Crystal	Space group	Case	Method	Calculated E$_{g}$ (direct) [eV]	experimental value
2H-SnS$_{2}$	-	(0001) in-plane biaxial strain of +1.6%	HSE06@PBE	2.138	unstrained SnS2 (CdI2 type (C6), P-3m1): smallest direct gap = 2.88 eV (direct transition, optical absorption)
zinc-blende GaP	F-43m	-1% biaxial strain in the (001) plane	HSE06@PBE	2.857	unstrained GaP (F-43m): smallest direct gap = 2.78 eV (298 K, at zone centre)
Sr$_{2}$ZnN$_{2}$	I4/mmm	(001)-plane biaxial strain: +2.25%, cell clamped out of plane	HSE06@PBE	1.729	-
Al$_{2}$PSb	P3m1	(0001) in-plane biaxial strain of -1.5%	GW (G0W0 from PBE)	0.950	-
PdMgF$_{6}$	R$\bar{3}$	-	DFT (LDA)	1.993	-
GeSSe	P3m1	-1.5% strain along the [0001] axis, no transverse cell relaxation	DFT-HSE06	1.460	-
PbCl$_{2}$	Fm$\bar{3}$m	-	HSE06@PBE	5.191	PbCl2 (orthorhombic, Pnma): band gap = 4.86 eV (5 K, from n=1 and n=2 excitons, assumed hydrogenic, exciton series)
YScGa$_{2}$N$_{4}$	P4mm	-	HSEsol	1.497	-
GeSiC$_{2}$	P$\bar{4}$m2	-	B3LYP	3.452	-
Mg3Sb2	P-3m1	-1.5% uniaxial strain along [11-20], other dimensions held	DFT-PBEsol	1.199	-
alpha-LiAlO$_{2}$	-	-	GW (G0W0 from PBE)	9.345	-
Li$_{2}$ZrN$_{2}$	P$\bar{3}$m1	(0001)-plane biaxial strain: +1.6%, cell clamped out of plane	GW (G0W0 from PBEsol)	3.473	-
BeS	F-43m	on the lattice of BeSe	PBEsol+D3+SOC	4.385	-
BeCdSeTe	Pmm2	-	GW (G0W0 from PBE)	1.891	-
ZnTe	-	at a pressure of 1 GPa	HSE06@PBE	2.308	ZnTe (zincblende, F-43m) at ambient pressure: band gap = 2.3 eV
antifluorite K$_{2}$Se	-	in the K$_{2}$S lattice	GW (G0W0 from PBEsol)	4.242	-
KCuTe	P4/nmm	-	DFT-r2SCAN	1.022	-
chalcopyrite-type LiPN$_{2}$	-	uniaxially strained by -1% along [100]	DFT-r2SCAN	5.278	-
GaAlAs2	P3m1	-	DFT-r2SCAN	1.191	-
Sc3AlN4	I4/mmm	+1% biaxial strain in the (001) plane	optB88-vdW	0.391	-
GaAs	-	-	PBE0@PBE	1.919	band gap = 1.5 eV (zincblende)
3C-SiC	F$\bar{4}$3m	-	DFT (LDA)	4.601	smallest direct gap = 6.0 eV (3C, 298 K)
Hf2N2S	P-3m1	-	GLLB-SC	3.074	-
strontiofluorite (SrF$_{2}$)	-	at a pressure of 12 GPa	HSE06@PBE	9.955	-
wurtzite GaN	P63mc	at 8 GPa	GW (G0W0 from PBE)	3.406	GaN (hexagonal, P63mc) at ambient pressure: band gap = 3.4 eV
rock-salt RbI	-	-	HSE06@PBE	4.835	band gap = 6.1 eV (rocksalt)
BeZnS$_{2}$	R3m	-	r²SCAN+rVV10	3.914	-
galena (PbS)	Fm$\bar{3}$m	-	GW (G0W0 from PBE)	0.763	smallest direct gap = 0.41 eV (rocksalt, 300 K)
Al3PSb2	P3m1	-	DFT-PBE	0.271	-
Zn$_{2}$STe	P3m1	at a pressure of 1 GPa	PBE0@PBE	1.860	-
InP	-	+2% strain along the [111] axis, no transverse cell relaxation	DFT-HSE06	1.152	unstrained InP (F-43m): band gap = 1.34 eV (298 K)
AlBP$_{2}$	P3m1	-	DFT-r2SCAN	1.595	-